formula	space group	system	method	volume per atom [Å³/atom]	measured
Li$_{2}$CdSiO$_{4}$	C2/m	-2.4% (001) biaxial strain	PET-OMAD-S (machine-learned potential)	9.3	unstrained Li2CdSiO4 (Pnma): volume 11.11 Å³/atom (diffraction)
hcp Ag	P63/mmc	-0.75% biaxial strain in the (0001) plane	EAM (force field)	17.0	unstrained Ag (P63/mmc): volume 17.81 Å³/atom (diffraction)
Pd2GeSi	Pmn21	-	GGA-PBEsol	15.2	-
CsAuCuCl3	Ama2	-0.8% uniaxial strain along [100]	GGA-PBE	31.8	-
Ti$_{2}$NbTa$_{2}$C$_{5}$	R3m	+0.5% (10-10) biaxial strain	GGA-PBE	10.9	-
ZrO2	Pca21	-	GGA-PBE	11.7	volume 11.28 Å³/atom (diffraction)
La$_{4}$O$_{3}$Te$_{3}$	P2/m	-	MACE-MPA-0 (machine-learned potential)	25.7	-
ordered LiCl$_{0.5}$Br$_{0.5}$	P3m1	-	r2SCAN meta-GGA	22.7	-
ordered Sc$_{0.5}$Ga$_{0.5}$N	P3m1	+4.5% (11-20) biaxial strain	MACE-MPA-0 (machine-learned potential)	13.9	-
Ba3ZrHf2O9	P4/mmm	-	MACE-MPA-0 (machine-learned potential)	15.1	-
TaVCo$_{6}$	P-6m2	-	GGA-PBEsol	11.0	-
Ni$_{2}$AlAs	Pmc2$_{1}$	-	SevenNet-0 (machine-learned potential)	13.5	-
IrPtNi$_{6}$Si$_{8}$	Pm	-1.2% (001) biaxial strain	GGA-PBEsol	12.4	-
HoB2	P6/mmm	+1% biaxial strain in the (0001) plane	PBE+U	12.1	unstrained HoB2 (P6/mmm): volume 11.85 Å³/atom (diffraction)
beta-SnS	Cmcm	-1% biaxial strain in the (100) plane	GGA-PBE	24.5	unstrained SnS (Pnma): volume 24.31 Å³/atom (diffraction)
TiTaRe$_{2}$	Pmmm	+2% (010) biaxial strain	PET-OMAD-S (machine-learned potential)	15.6	-
ordered Al$_{0.75}$Ga$_{0.25}$N	Pm-3m	4 GPa	PET-OMat-S (machine-learned potential)	8.6	-
ordered Cd$_{0.5}$Zn$_{0.5}$Te	I4/mcm	-	PET-OMAD-S (machine-learned potential)	24.7	-
ZrTiMo$_{2}$Si$_{4}$	Pmm2	+2% uniaxial deformation along [001]	r2SCAN meta-GGA	15.9	-
Y$_{3}$Pt$_{2}$Ga$_{9}$	Immm	-	GGA-PBE	18.8	-
AsB$_{3}$O$_{6}$	C2	+3% uniaxial deformation along [001]	GGA-PBEsol	11.2	-
Bi$_{2}$O$_{2}$Se (bismuth oxyselenide)	I4/mmm	+3% uniaxial deformation along [001]	GGA-PBEsol	18.6	unstrained Bi2O2Se (I4/mmm): volume 18.49 Å³/atom (diffraction)
NaZnSb (sodium zinc antimonide)	P4/nmm	-	PET-OMAD-S (machine-learned potential)	23.8	volume 24.61 Å³/atom (diffraction)
Ba2Ag2PBi	P-6m2	-	PET-MAD-S 1.6 (machine-learned potential)	29.8	-